- Mg0.111Pb0.889Se (space group #225), randomly mixed alloy: r2SCAN+rVV10 E_form -0.74 eV per atom
- La3Ir3O11 (space group Pn-3): r²SCAN E_form -2.21 eV per atom
- Sr1.5Ba0.5ZnWO6 (space group #225), randomly mixed alloy: r²SCAN (remark: The cell didn't keep the structure that is given, since the atoms of one kind of site moved 0.25 Å together, so its values are those of a distorted form) E_form -2.70 eV per atom
- CaFe0.25Ni0.75Si2O6 (space group #15), randomly mixed alloy: r2SCAN+U E_form -2.89 eV per atom
- Ca2ZrO4 (space group Pbam): r²SCAN E_form -3.49 eV per atom
- Ni0.938Cu0.062O (space group Fm-3m), random alloy: r2SCAN+U E_form -1.19 eV per atom
- Ag2BeSnTe4 (space group #121): r2SCAN+rVV10 E_form -0.18 eV per atom
- Te0.359W0.641S2 (space group #160), randomly mixed alloy: r2SCAN+rVV10 (remark: The cell didn't keep the structure that is given, since its atoms moved up to 0.9 Å from their sites, so its values are those of a distorted form) E_form -0.34 eV per atom
- DyCuW2O8 (space group #2): r²SCAN E_form -2.46 eV per atom
- BaCaGa3 (space group Cmcm): r2SCAN+rVV10 E_form -0.52 eV per atom
- Y2.5Hf2.5Ge4 (space group #62), randomly mixed alloy: r²SCAN E_form -0.80 eV per atom
- Ba4ZrO6 (space group #167): r²SCAN E_form -3.10 eV per atom
- Cs2NaAlP2 (space group #72): r2SCAN+rVV10 E_form -0.72 eV per atom
- K3Dy2YTe6 (space group #12): r2SCAN+rVV10 E_form -1.66 eV per atom
- C10H8Cl2N2OPb (space group #5): r2SCAN+rVV10 E_form -0.18 eV per atom
- Po (space group #221): r2SCAN+rVV10 E_form 0.00 eV per atom
- Hg0.629Zn0.371Te (space group F-43m), random alloy: r2SCAN+rVV10 E_form -0.29 eV per atom
- TlAcI (space group #166): r2SCAN+rVV10 E_form -1.11 eV per atom
- Cu2ZnSiSe3.583S0.417 (space group #31), randomly mixed alloy: r²SCAN E_form -0.51 eV per atom
- Ti0.5V1.5GeC (space group P63/mmc), random alloy: r²SCAN E_form -0.62 eV per atom
- Ho0.75Gd0.25TaO4 (space group #13), randomly mixed alloy: r²SCAN E_form -3.57 eV per atom
- CH2HgN5 (space group P21/c): r2SCAN+rVV10 E_form 0.11 eV per atom
- Bi1.5Au0.5Se3 (space group R-3m), random alloy: r2SCAN+rVV10 (remark: Its Au was calculated without spin, though such an ion may have a moment. In our three tests the state with spin was the lower, so these values may be a wrong state's) E_form -0.27 eV per atom
- Au: r²SCAN E_form 0.00 eV per atom
- Mn0.25Ni0.75MoO4 (space group #13), randomly mixed alloy: r2SCAN+U E_form -1.82 eV per atom
- In2O2.812Se0.188 (space group Ia-3), random alloy: r²SCAN E_form -1.68 eV per atom
- Ta0.267Nb0.733C (space group #225), randomly mixed alloy: r²SCAN E_form -0.65 eV per atom
- YAG (Y3Al5O12) (space group #230): r²SCAN E_form -3.58 eV per atom; vs measured: formation enthalpy -7177 kJ/mol (298 K, calorimetry)
- Y0.625Sc0.375AlO3 (space group #62), randomly mixed alloy: r²SCAN E_form -3.60 eV per atom
- Sr0.021Cd0.979S (space group #186), randomly mixed alloy: r2SCAN+rVV10 E_form -0.81 eV per atom
- CaCu2P2 (space group I4/mmm): r²SCAN E_form -0.65 eV per atom
- Pt0.508Ir0.492 (space group #225), randomly mixed alloy: r²SCAN E_form 0.07 eV per atom